DFT results

Crystal & Functional & Shear modulus [GPa] & Young's modulus [GPa] & expt. \\
\hline
reidite (ZrSiO4) & r²SCAN & 115 & 298 & ZrSiO4 (I41/amd): shear modulus 109.3 GPa (single crystal, 295 K, Voigt-Reuss-Hill average of measured adiabatic elastic constants); ZrSiO4 (zircon, I41/amd): Young's modulus 207 GPa (ceramic, sintered, 5-15% porosity) \\